GeSbSeTe2 (Cmc2_1, no. 36) by HSE06 => calculated Eg 0.0 eV
As7Ga8Sb (F-43m, no. 216) by HSE06 => calculated Eg 1.0 eV
Mg2Na3S6Sb (C2/m, no. 12) by the study of doping limits (r2SCAN, against HSE06's band edges) => n-type doping limit (E_CBM − EF) -0.107 eV, EF − EV at the p-type doping limit 0.51 eV
GeRu3 (P4/mmm, no. 123) by r2SCAN => average volume per atom 14 Å3/atom
CaBiCrO5 (Pbca) by r2SCAN+U => average volume per atom 15 Å3/atom
Ca3ZnMnO6 (R-3c), (11-20) surface by RPBE => O adsorption energy (RPBE) 2.63 eV, Cl adsorption energy (RPBE) -0.42 eV, difference in energy of adsorption (O minus Cl) at the GGA-RPBE level 3.05 eV
SrGa(HAsO4)(AsO4)·2H2O (10-2) surface (P2_1, no. 4) by r2SCAN+rVV10 => E_surf 0.5 J/m2
Al3Ga28O48Y (P1, no. 1) by r2SCANh => average volume per atom 10 Å3/atom
GaInO2 (Ima2, no. 46) by an optimally tuned hybrid (PBE-based) => tuned short-range exact-exchange mixing parameter 33.9 %, Wannier function spread (tuning orbital) 2.86 Å²
CdOSc3 (Pm-3m, no. 221) by r2SCAN+rVV10 => total magnetic moment per atom 0.0 Bohr magnetons per atom
Hg2Ir2O7 (Fd-3m, no. 227) by r2SCAN+rVV10 => density 11.32 g/cm3, decomposition energy (negative if stable) -48 meV atom⁻¹, cohesive energy per atom 4.09 eV/atom, density of states at the Fermi level 0.44 per eV per atom
CaNbO4 (P-1, no. 2) by HSEsol => average volume per atom 14 Å3/atom
Sc2OsRh (Fm-3m), (331) surface by r2SCAN => E_surf 2.3 J/m2
hexagonal GeSb4Te7 (10-13) surface by r2SCAN+rVV10 => E_surf 0.4 J/m2
Ca5Ge3 (I4/mcm) by r2SCAN+rVV10 => shear modulus G 31 GPa, E 75 GPa
Cu2GeMgTe4 (I-42m, no. 121) by r2SCAN+rVV10 => density 5.44 g/cm3, decomposition energy (negative if stable) 31 meV atom⁻¹, cohesive energy per atom 3.33 eV/atom
Ga4GeSb2Te (I-42m, no. 121), arsenic dopant on a germanium site by a hydrogen-like model (on r2SCAN+rVV10's band mass) (remark: a hydrogen-like estimate) => distance of the deepest charge transition level from the closer band edge, calculated with HSE06 0.01 eV, dopant donor ionisation energy from the conduction-band edge calculated with HSE06 0.01 eV
Cd2CuInSe4 (I-42m, no. 121) by r2SCAN+rVV10 => density 5.69 g/cm3, decomposition energy (negative if stable) 8 meV atom⁻¹, cohesive energy per atom 3.14 eV/atom
Nd8Cr7RhO24 (P-1), (1-10) surface by r2SCAN+U => E_surf 1.7 J/m2
N4YZr3 (Pm-3m, no. 221), aluminum in an interstitial position by r2SCAN (remark: with one N atom pushed out of its site) => voltage for inserting one aluminum atom -2.24 V, lattice volume expansion due to a single aluminum interstitial 27.5 Å³
Ba2ZnMoO6 (Fm-3m) by r2SCAN+U => calculated smallest direct band-gap energy Eg,dir 2.76 eV
NO2Ti6 (2-1-11) surface (P-31m, no. 162) by r2SCAN => work function φ 3.7 eV
Ag2Cl6Sn (R-3, no. 148) by a fit to the RPA's screening (on r2SCAN's bands) => screening wavenumber 1.31 Å⁻¹
Ag2PtY3 (10-10) surface (P-3m1, no. 164) by r2SCAN => E_surf 1.1 J/m2
GeTi2 (P-62m, no. 189) by r2SCAN => calculated Eg 0.0 eV
O16Pb7Si (Immm, no. 71) by r2SCAN => density 9.04 g/cm3, decomposition energy (negative if stable) 94 meV atom⁻¹, cohesive energy per atom 4.00 eV/atom
PtTa3 (Pm-3n, no. 223) by r2SCAN => total magnetic moment per atom 0.0 Bohr magnetons per atom
Hf5Si4 (110) surface (P4_12_12, no. 92) by r2SCAN (remark: on (110), next to Hf) => ΔE‡_diss(H2*, r²SCAN) 0.14 eV, transition-state energy ETS for dissociative adsorption of H2 (r²SCAN) -0.22 eV
Al7Ta4Zr2 (R-3m, no. 166) by r2SCAN => E_f -0.4 eV/atom
Ag3Se3Sm (R-3, no. 148) by r2SCAN+rVV10 (remark: 4f levels left out) => calculated Eg 1.1 eV
Mg (Fm-3m) by r2SCAN+rVV10 => average volume per atom 23 Å3/atom; vs experiment: Mg (P63/mmc): volume 23.24 Å³/atom (diffraction)
AlGaN2 (Pna2_1, no. 33) by r2SCAN => E_f -1.1 eV/atom